First-principles data

DFT-PBEsol run on ordered Ta₀.₅Nb₀.₅O₂ (Pmmm) finished: enthalpy of formation = -2.67 eV/atom
PET-OMat-S (machine-learned potential) run on AlVO₂Se₂ (Cmmm) finished: lowest optical phonon frequency at Γ (imaginary shown as negative) = -85.80 1/cm
PET-MAD-S 1.6 (machine-learned potential) run on Pb₂SiC (Pmm2) finished: volume = 24.4 Å^3/atom
rigid-ion Morse (force field) run on SnGeO4 (I-4m2) finished: bulk modulus B0 = 200 GPa
DFT-PBEsol run on MgSnH3 (Cmcm), at 6 GPa finished: volume = 10.7 Å^3/atom
DFT-PBE run on CaPbHfTiO₆ (I4̄), (110) biaxial strain, ε∥ = +2%, ε⊥ = 0 finished: average nearest-neighbor distance = 2.086 Å, minimum first-shell coordination distance d_min of O = 1.928 Å, d_max from O to its first coordination shell = 2.217 Å
r2SCAN+D3(BJ) run on ordered W₀.₅Mo₀.₅Te₂ (P2₁/m), -3.6% axial strain in the [010] direction finished: average DOS within approximately ±0.4 eV of the Fermi level = 0.270 states/eV per atom, strain energy = 9.766 meV atom⁻¹, uniaxial tensile stress (negative in compression) = -3.049 GPa
WC run on NbNO (I4₁md), -1% axial strain in the [110] direction finished: strain energy = 0.713 meV atom⁻¹, uniaxial tensile stress (negative in compression) = -1.730 GPa
SCAN run on rock salt AgF (remark: without LO-TO splitting) finished: highest-frequency Γ mode without LO–TO splitting = 193 1/cm [measured: zone-centre TO phonon = 176 cm⁻¹ (low temperature)]
DFT-r2SCAN run on wurtzite AlAs (P63mc), +1.5% biaxial strain in the (0001) plane finished: calculated smallest valence-to-conduction band gap at the same k-point = 2.008 eV [measured: unstrained AlAs (zincblende, F-43m): smallest direct gap = 3.14 eV (300 K, transmission)]
DFT-PBEsol run on Zr₂CN (R3̄m), lattice fixed to that of Ti₂CN finished: average DOS within approximately ±0.2 eV of the Fermi level = 0.214 states/eV per atom, mean Fermi speed = 9.157 10⁵ m/s
DFT (LDA) run on CsCl-type CsF (Pm3̄m) finished: bulk modulus B0 = 42 GPa [measured: CsF (NaCl structure, Fm-3m): bulk modulus = 23.89 GPa (298 K, from single-crystal elastic constants)]
DFT (LDA) run on matlockite-type SrFCl finished: volume = 18.5 Å^3/atom [measured: volume = 19.74 Å³/atom (diffraction)]
GFN1-xTB (tight binding) run on Mo₃ReS₅Se₃ (Cm) finished: average DOS within approximately ±0.4 eV of the Fermi level = 0.258 states/eV per atom
DFT-PBE run on Si₃Ge₂Sn (P3m1), +2% axial strain in the [11̄00] direction finished: unit-cell parameter a = 4.114 Å, lattice constant c = 9.986 Å, density ρ = 4.002 g cm⁻³, average nearest-neighbor distance = 2.454 Å, minimum first-shell coordination distance d_min of Ge = 2.405 Å, d_max from Ge to its first coordination shell = 2.586 Å
SevenNet-0 (machine-learned potential) run on Rb4TiPtBr12 (P-3m1) finished: enthalpy of formation = -1.36 eV/atom